{"formula": "KCu2NbS4", "sg": "P-42m", "xc": "HSEsol", "computed bandgap [eV]": 2.8}
{"formula": "Ni9P8", "sg": "Fm-3m", "xc": "DFT-PBE", "crystal density [g/cm³]": 5.30, "decomposition energy (negative if stable) [meV atom⁻¹]": 82, "cohesive energy Ec [eV per atom]": 4.56, "DOS at the Fermi level [per eV per atom]": 0.43}
{"formula": "AlPS4", "sg": "I222", "xc": "r²SCAN+rVV10", "mean atomic volume [Å^3/atom]": 24, "experimental value": "AlPS4 (P222): volume = 23.99 Å³/atom (diffraction)"}
{"formula": "MgZnTaN3", "sg": "C2/m", "xc": "DFT-HSE06", "mean atomic volume [Å^3/atom]": 10}